{"formula": "orthorhombic PtSi", "sg": "Pnma", "expt.": "volume = 14.95 Å³/atom (diffraction)", "xc": "PBEsol", "average volume per atom [Å³/atom]": 14.9}
{"formula": "Fe4Co6MnNi5", "sg": "Fmmm", "xc": "PET-OMat-S (machine-learned potential)", "average volume per atom [Å³/atom]": 11.1}
{"formula": "CsKLiLaCl6", "sg": "I-4m2", "xc": "PBE", "average volume per atom [Å³/atom]": 31.0}
{"formula": "Ta6B4AlSi", "sg": "C2/m", "xc": "LDA", "average volume per atom [Å³/atom]": 13.5}
{"formula": "ordered GaAs0.6Sb0.4", "sg": "Cm", "xc": "MACE-MPA-0 (machine-learned potential)", "average volume per atom [Å³/atom]": 26.1}
{"formula": "B4As3N", "sg": "P-43m", "xc": "GFN1-xTB (tight binding)", "average volume per atom [Å³/atom]": 11.3}
{"formula": "bcc Fe", "sg": "Im-3m", "expt.": "volume = 11.76 Å³/atom (298 K, diffraction)", "xc": "PBE", "average volume per atom [Å³/atom]": 11.5}
{"formula": "Fe3W", "sg": "Fm-3m", "xc": "EAM (force field)", "average volume per atom [Å³/atom]": 12.3}
{"formula": "ordered Rb0.25Na0.75", "sg": "Fm-3m", "xc": "PBEsol", "average volume per atom [Å³/atom]": 47.1}
{"formula": "ordered TiSn0.5Ge0.5O4", "sg": "Immm", "xc": "r2SCAN", "average volume per atom [Å³/atom]": 10.6}
{"formula": "3R-MoSe2", "sg": "R3m", "xc": "PET-MAD-S 1.6+D3(BJ) (machine-learned potential)", "average volume per atom [Å³/atom]": 20.6}
{"formula": "CdSnAsP", "sg": "I2_12_12_1", "xc": "LDA", "average volume per atom [Å³/atom]": 26.1}
{"formula": "BaSn5", "sg": "P6/mmm", "xc": "r2SCAN", "average volume per atom [Å³/atom]": 30.4}
{"formula": "ordered In0.25Al0.75As0.5Sb0.5", "sg": "Pmm2", "xc": "PET-MAD-S 1.6 (machine-learned potential)", "average volume per atom [Å³/atom]": 27.4}
{"formula": "ordered Al0.125Ga0.875As0.5Sb0.5", "sg": "P3m1", "xc": "r2SCAN", "average volume per atom [Å³/atom]": 25.9}
{"formula": "RuNiSi", "sg": "P-62m", "xc": "r2SCAN", "average volume per atom [Å³/atom]": 12.2}
{"formula": "SnS2", "sg": "I-42d", "xc": "PET-MAD-S 1.6 (machine-learned potential)", "average volume per atom [Å³/atom]": 28.2}
{"formula": "rock-salt YbS", "sg": "Fm-3m", "expt.": "volume = 22.87 Å³/atom (diffraction)", "xc": "PET-OMat-S (machine-learned potential)", "average volume per atom [Å³/atom]": 19.7}
{"formula": "In2SeS", "sg": "R3m", "xc": "PBE+D3(BJ)", "average volume per atom [Å³/atom]": 27.7}
{"formula": "CeRuPO", "sg": "P4/nmm", "xc": "CHGNet 0.3.0 (machine-learned potential)", "average volume per atom [Å³/atom]": 16.0}
{"formula": "CaF2", "sg": "P4_2/mnm", "expt.": "CaF2 (Fm-3m): volume = 13.59 Å³/atom (diffraction)", "xc": "PBE", "average volume per atom [Å³/atom]": 16.4}
{"formula": "Nb5Te4", "sg": "I4/m", "expt.": "volume = 21.63 Å³/atom (diffraction)", "xc": "PBEsol", "average volume per atom [Å³/atom]": 21.2}
{"formula": "CdMgZn2O4", "sg": "Amm2", "xc": "MACE-MPA-0+D3(BJ) (machine-learned potential)", "average volume per atom [Å³/atom]": 13.7}
{"formula": "Ag3CuAu2In2", "sg": "Pmm2", "xc": "PBEsol", "remark": "doubtful", "average volume per atom [Å³/atom]": 17.6}